DFT results

| crystal | space group | system | functional | result | experimental value |
|---|---|---|---|---|---|
| BiLiSr | P6_3/mmc, hexagonal | - | B1WC | calculated minimum direct band gap 1.392 eV | - |
| Pb4MgS3Se2 | I4mm | - | HSE06 hybrid DFT | calculated minimum direct band gap 1.228 eV | - |
| NaClF2 | P63/mmc | - | DFT (PBEsol) | calculated minimum direct band gap 2.385 eV | - |
| BiLi2SbTe4 | P2/m, monoclinic | - | HISS+SOC | calculated minimum direct band gap 0.711 eV | - |
| boron nitride (BN) | Fmm2, orthorhombic | biaxial ε∥ = +1%, (010) plane | r2SCAN meta-GGA | calculated minimum direct band gap 5.117 eV | BN (hexagonal (layered), P63/mmc): smallest direct gap 6.42 eV (film, 300 K, photocurrent excitation spectroscopy) |
| AlAsIn3N3 | Cm, monoclinic | - | TASK | calculated minimum direct band gap 0.739 eV | - |
| CaCdBr2 | R-3m | - | HSE06 hybrid DFT | calculated minimum direct band gap 2.578 eV | - |
| Al2As3In5P4 | R3m, rhombohedral | +2.4% (0001) biaxial strain, out-of-plane dimension fixed | HSE06 hybrid DFT | calculated minimum direct band gap 1.070 eV; energy relative to the unstrained structure 14.44 meV/atom; mean in-plane stress (negative in compression) 3.622 GPa | - |
| GaN3Sc2 | I4/mmm, tetragonal | biaxial ε∥ = -1%, (001) plane | HSE06 hybrid DFT | calculated minimum direct band gap 1.550 eV; energy relative to the unstrained structure 2.717 meV/atom; mean in-plane stress (negative in compression) -4.145 GPa | - |
| AgAuBr2Cl2 | P-1 | -3% biaxial strain in the (001) plane | TASK | calculated minimum direct band gap 0.616 eV | - |
| Ag2Rb2S4Th | C2/m, monoclinic | - | HSE06 hybrid DFT | calculated minimum direct band gap 2.408 eV | - |
| Cu2ScGaSe4 | I-42m | - | HSEsol | calculated minimum direct band gap 2.020 eV | - |